DFT results

SnAlAuTe4 in #82 was studied in HSE06+D3, where its calculated band-gap energy equals 0.77 eV. Within HSE06, zirconium selenite in #14 is found to have a calculated band-gap energy of 5.22 eV. cadmium diarsenide in #41 was studied in r2SCAN+rVV10, where its calculated band-gap energy equals 1.12 eV. Measurements on CdAs2 (I4122) find a band gap of 1.0 eV (approximate value, crystalline). Ga3Co3O8 in #212 was studied in HSE06, where its calculated band-gap energy equals 3.96 eV. Ga3N2O2F11 in #12 was studied in HSE06, where its calculated band-gap energy equals 4.52 eV. Within DD-r2SCANH with spin-orbit coupling, SnP2Se3S3 in #146 is found to have a calculated band-gap energy of 1.74 eV. Mg4BeSi10O25 in Cmme was studied in DD-r2SCANH, where its calculated band-gap energy equals 9.69 eV. Within r2SCAN, HfTi5O6 in P-62m is found to have a calculated band-gap energy of 0.00 eV. Be5Co in #216 was studied in r2SCAN, where its calculated band-gap energy equals 0.00 eV. Be3PoTe2 in #36 was studied in HSE06, where its calculated band-gap energy equals 2.69 eV. alpha′-InAg3 in #221 was studied in r2SCAN+rVV10, where its calculated band-gap energy equals 0.00 eV. Within GW (G0W0 from r2SCAN), VThO4Br in #63 (start: r²SCAN) is found to have a calculated band-gap energy of 4.06 eV. Sm3Si6N11 in P4bm was studied in r2SCAN (remark: 4f levels left out), where its calculated band-gap energy equals 3.44 eV. PbSb2O6-type strontium metaantimonate in #162 was studied in HSE06, where its calculated band-gap energy equals 4.83 eV. Measurements on it find a band gap of 5.0 eV (powder, optical). TmCuZnS3 in R3m was studied in HSE06 (remark: 4f levels left out), where its calculated band-gap energy equals 2.30 eV. RhLa3O7 in #63 was studied in HSE06, where its calculated band-gap energy equals 0.99 eV.